Calculated properties

Compound; Symmetry; System; Functional; Remark; Result; lab value
silicon dioxide; C2221; (001) in-plane biaxial strain of +2%; r2SCAN; -; V/N 15.6 Å3/atom; unstrained SiO2 (C2221): volume = 15.08 Å³/atom (diffraction)
Pb2HfSnO6; P4/mmm; -; PBE0@PBE; -; calculated smallest direct gap 4.317 eV; -
KCsBr2; P-3m1; -; PBE; without LO-TO splitting; ω_max(Γ) 116 cm^-1; -
FeMnSr2O6; P4/mmm; (100) in-plane biaxial strain of +0.8%; MACE-MPA-0 (machine-learned potential); -; "strain energy per atom 1.269 meV atom⁻¹; average of the two in-plane principal stresses (tension taken as positive) 2.111 GPa"; -
SbBN2; P-6m2; -; LDA; -; "density of electronic states g(E) within roughly 0.2 eV on either side of the Fermi level 0.474 states/eV per atom; average electron speed at the Fermi level 4.385 10⁵ m/s"; -
hafnium germanate; P-4m2; -; B3LYP; -; calculated smallest direct gap 2.773 eV; -
tin carbide; P3m1; -; LDA; -; V/N 15.6 Å3/atom; -
Rb3Ge3Br2ClI6; Cm; (001) in-plane biaxial strain of -0.75%; PBEsol; -; "maximum distance from Br to its first-shell neighbors 2.554 Å; lattice strain Δd/d_0 of the (001) planes 0.888 %"; -
AlGa2LuO6; R3; -; PBE; -; "c13 92.18 GPa; c33 253.8 GPa; c44 68.78 GPa; Poisson's ratio (Hill) 0.305; speed of sound (longitudinal, polycrystalline) 6.318 km/s; transverse acoustic velocity v_T in polycrystalline form 3.348 km/s"; -
La2ScTaO7; Cmmm; on the lattice of La2LuTaO7; SCAN; -; calculated smallest direct gap 3.174 eV; -
Sn2V3Nb3; R32; (0001) in-plane biaxial strain of +1.6%; RPBE; -; density of electronic states g(E) within roughly 0.2 eV on either side of the Fermi level 1.236 states/eV per atom; -
IrTaBa2O6; P4/mmm; -; LDA; -; density of electronic states g(E) within roughly 0.2 eV on either side of the Fermi level 0.289 states/eV per atom; -
NbYSe2Te2; P-6m2; -; optB88-vdW; -; density of electronic states g(E) within roughly 0.2 eV on either side of the Fermi level 0.975 states/eV per atom; -
Al4P3As; Amm2; uniaxial strain ε = +1.2% along [010]; PBEsol; -; "directional harmonic mean hole mass ⟨1/m_h*⟩⁻¹ 0.320 m₀; strain energy per atom 1.089 meV atom⁻¹; σ_uniaxial (tensile > 0) 1.380 GPa"; -
dihafnium nitride; P42/mnm; -; PBE; -; V/N 15.5 Å3/atom; -
GeSiCSn; Cm; (001) in-plane biaxial strain of -0.75%; LDA; -; density of electronic states g(E) within roughly 0.2 eV on either side of the Fermi level 0.284 states/eV per atom; -
CCr2; P-3m1; -; r2SCAN; -; calculated band gap E_g 0.00 eV; -
Sn4S5Se3; Cm; (001) in-plane biaxial strain of -0.5%; PBE0@PBE; -; calculated band gap E_g 1.88 eV; unstrained SnS1.25Se0.75 (alloy, P-3m1): optical gap = 1.71 eV (300 K, piezoreflectance)
YAlGa6N8; C2/m; -; PBEsol; -; E_form -0.45 eV atom⁻¹; -
lutetium oxybromide; P4/nmm; -; PBEsol; -; "Voigt–Reuss–Hill shear modulus 22.73 GPa; modulus of elasticity (Hill average) 54.64 GPa; c11 157.7 GPa; c12 36.55 GPa; c13 8.02 GPa"; -
ZnB2CSi; Pmn21; -; PBEsol; -; V/N 12.4 Å3/atom; -
SnGe4S3Te2; R3m; under uniaxial strain of -4.5% in the [1-100] direction, other dimensions fixed; LDA; -; calculated band gap E_g 0.00 eV; -
hafnium titanate; P-421m; -; PBE; doubtful; electron band mass 3.44 m₀; -
FeBi2ScO6; R3; -; PBEsol; not the ground state; "directional harmonic mean hole mass ⟨1/m_h*⟩⁻¹ 2.911 m₀; Voigt–Reuss–Hill shear modulus 43.07 GPa; modulus of elasticity (Hill average) 114.3 GPa; c11 216.5 GPa; c12 123.7 GPa; c13 58.00 GPa"; -
NiMgSe2; Cm; -; PBE; -; E_form -0.60 eV atom⁻¹; -
zirconium diselenide; -; ultrathin sheet; RPBE; -; calculated smallest direct gap 1.181 eV; -
delta′-niobium mononitride; -; -; PBEsol; -; lowest optical phonon frequency at Γ (imaginary shown as negative) 208.2 cm^-1; -
Mn2ZnSi2; Pmma; -; PBE; -; net spin moment 0.00 Bohr magnetons per atom; -
VSiC2; P63mc; -; r2SCAN; -; E_form -0.05 eV atom⁻¹; -
Y2Sc3N5; I4/mmm; -; PBEsol; without LO-TO splitting; ω_max(Γ) 633 cm^-1; -
Al2SeS; -; sheet; r2SCAN; -; VBM depth below vacuum 6.18 eV; -
NbHf2Sc; Pmm2; +1.5% biaxial (001) strain at constant perpendicular cell length; rSCAN; -; "density of electronic states g(E) within roughly 0.2 eV on either side of the Fermi level 0.822 states/eV per atom; average electron speed at the Fermi level 3.173 10⁵ m/s"; -